{"formula": "ScRh3In2 intermetallic", "sg": "Cmmm, no. 65", "xc": "r²SCAN", "cell volume per atom [Å³/atom]": 16.4}
{"formula": "Ba(BF4)2", "sg": "C2/m", "xc": "r²SCAN", "cell volume per atom [Å³/atom]": 12.6, "experimental value": "volume 12.61 Å³/atom (200 K, diffraction)"}
{"formula": "Li3In(PO4)2", "sg": "C2/m, no. 12", "xc": "r²SCAN", "cell volume per atom [Å³/atom]": 10.1}
{"formula": "TlBiSnTe3 (thallium bismuth tin telluride)", "sg": "P2_1/m, no. 11", "xc": "r²SCAN+rVV10", "cell volume per atom [Å³/atom]": 34.7}
{"formula": "C9H17NO3", "sg": "P2_1, no. 4", "xc": "r²SCAN+rVV10", "cell volume per atom [Å³/atom]": 8.1}
{"formula": "Fe(NH3)2PO4", "sg": "P2_1/c, no. 14", "xc": "r²SCAN+U", "cell volume per atom [Å³/atom]": 8.8}
{"formula": "Cs2BaNpO5", "sg": "Immm", "xc": "r²SCAN+U", "cell volume per atom [Å³/atom]": 20.8}
{"formula": "BaSrZn2Si2", "sg": "P-3m1", "xc": "r²SCAN", "cell volume per atom [Å³/atom]": 25.3}
{"formula": "MnCuAl2 intermetallic", "sg": "P4/mmm, no. 123", "xc": "r²SCAN", "cell volume per atom [Å³/atom]": 13.3}
{"formula": "MgZnAl3", "sg": "P21/m", "xc": "r²SCAN", "cell volume per atom [Å³/atom]": 17.5}
{"formula": "La5YIn6 intermetallic", "sg": "Immm, no. 71", "xc": "r²SCAN", "cell volume per atom [Å³/atom]": 30.1}
{"formula": "TaCrB (tantalum chromium boride)", "sg": "Pnma, no. 62", "xc": "r²SCAN", "cell volume per atom [Å³/atom]": 11.3}
{"formula": "Sc3PdPt2Ga3 intermetallic", "sg": "P-62m, no. 189", "xc": "r²SCAN", "cell volume per atom [Å³/atom]": 17.2}
{"formula": "Sr3CaSb2S", "sg": "Immm, no. 71", "xc": "r²SCAN+rVV10", "cell volume per atom [Å³/atom]": 34.5}
{"formula": "ordered ZnI0.5Br1.5", "sg": "Pmm2, no. 25", "xc": "r²SCAN+rVV10", "cell volume per atom [Å³/atom]": 29.9}
{"formula": "PdBi intermetallic", "sg": "P6_3/mmc, no. 194", "xc": "r²SCAN", "cell volume per atom [Å³/atom]": 22.6, "experimental value": "volume 22.04 Å³/atom (diffraction)"}